Simulation summary

[r²SCAN] tetragonal Sr3Fe2O5Cl2 (I4/mmm, No. 139), Te_Cl defect, doped with 25% tellurium (remark: not the ground state): N(E) within ~0.4 eV of EF = 0.253 states/eV per atom, spin polarization near the Fermi level = -5.51 %, net spin magnetic moment per cell = 17.96 μ_B, max. atomic spin moment ms = 3.489 μ_B
[rSCAN] ZrN (P63/mmc), under +1.5% of biaxial strain in the (0001) plane: N(E) within ~0.4 eV of EF = 0.242 states/eV per atom
[r²SCAN] orthorhombic W2Mo2Ge3Si5 (Amm2, No. 38), Sn_W defect (next to 3 Ge and 7 Si), doped with 25% tin: N(E) within ~0.4 eV of EF = 0.335 states/eV per atom
[r²SCAN] tetragonal Hf2GeSiTe2 (P-4m2, No. 115), Si_Te^0 defect, 24-atom simulation cell (remark: doubtful: it relaxed to a cell whose proportions differ from the given one's by over 8%): N(E) within ~0.4 eV of EF = 0.226 states/eV per atom
[r²SCAN] TaSn2SSe5, 2D form: N(E) within ~0.4 eV of EF = 0.210 states/eV per atom
[WC] tetragonal Fe2PdNi (P4/mmm, No. 123), Co_Ni defect, doped with 12.5% cobalt: N(E) within ~0.4 eV of EF = 0.807 states/eV per atom, spin polarization near the Fermi level = -37.88 %, net spin magnetic moment per cell = 52.07 μ_B, max. atomic spin moment ms = 2.762 μ_B
[GGA-PBEsol] γ′-AlNi3: N(E) within ~0.4 eV of EF = 0.851 states/eV per atom, spin polarization near the Fermi level = -29.70 %, max. atomic spin moment ms = 0.256 μ_B, intraband plasma frequency ωp (isotropic average) = 4.354 eV, direction-averaged resistivity scaling figure of merit (ρ0λ) = 9.661 10⁻¹⁶ Ω m², ΔH_mix from the Fm-3m end members Al and Ni = -428.8 meV/atom; vs observed: ordered moment 0.075 μB (cubic Cu3Au type (L1_2), for Ni, magnetisation)
[revPBE] HfZr2TiN4 (R3m): N(E) within ~0.4 eV of EF = 0.352 states/eV per atom
[r²SCAN] monoclinic Pt4GeSi (C2/m, No. 12): N(E) within ~0.4 eV of EF = 0.250 states/eV per atom
[GGA-PBE] orthorhombic Cu3AgIn3Sn (Pmm2, No. 25): N(E) within ~0.4 eV of EF = 0.334 states/eV per atom, mixing energy relative to Cu4In3Sn and Ag4In3Sn in the Pmm2 structure = 14.58 meV/atom
[GGA-PBEsol] monoclinic Si6C5Ge (Cm, No. 8), Sb_Si defect (site 5 of 6), doped with 16.7% antimony: N(E) within ~0.4 eV of EF = 0.208 states/eV per atom
[GGA-PBE] α-elemental tantalum, Sc_Ta defect, 1 out of 32: N(E) within ~0.4 eV of EF = 1.277 states/eV per atom
[GGA-PBEsol] breithauptite (nickel monoantimonide) (P6_3/mmc, No. 194): N(E) within ~0.4 eV of EF = 0.525 states/eV per atom
[WC] hexagonal close-packed zinc metal: N(E) within ~0.4 eV of EF = 0.234 states/eV per atom
[revPBE] orthorhombic MgTi2O4 (Cmcm, No. 63): N(E) within ~0.4 eV of EF = 0.435 states/eV per atom
[GGA-PBE] monoclinic NbAsP (C2/m, No. 12): N(E) within ~0.4 eV of EF = 0.161 states/eV per atom
[optB86b-vdW] monoclinic CSi3 (Pm, No. 6), As_Si defect (site 9 of 9), 1 out of 18: N(E) within ~0.4 eV of EF = 0.165 states/eV per atom
[GGA-PBEsol] orthorhombic ThAu (Cmcm, No. 63): N(E) within ~0.4 eV of EF = 0.983 states/eV per atom
[TPSS] trigonal W2MoCrN4 (P-3m1, No. 164), O_N defect (next to 3 Cr and 3 W), doped with 25% oxygen (remark: doubtful): N(E) within ~0.4 eV of EF = 0.562 states/eV per atom
[vdW-DF-cx] rhombohedral NbMoS4 (R3m, No. 160), S_i^0 defect, 24-atom simulation cell: N(E) within ~0.4 eV of EF = 0.208 states/eV per atom
[GGA-PBEsol] tetragonal Ru2GeSi (P4/mmm, No. 123): N(E) within ~0.4 eV of EF = 0.193 states/eV per atom
[GGA-PBEsol] tetragonal Ti2CN (P4/mmm, No. 123), Ge_C defect, 1 out of 8: N(E) within ~0.4 eV of EF = 0.337 states/eV per atom
[GGA-PBE] monoclinic SnGe4 (Cm, No. 8), As_Sn defect (site 2 of 2), 1 out of 6: N(E) within ~0.4 eV of EF = 0.132 states/eV per atom
[LDA] Heusler TiRu2Al (Fm-3m, No. 225), Ti_Ru^0 defect, 32-atom simulation cell (remark: doubtful): N(E) within ~0.4 eV of EF = 0.598 states/eV per atom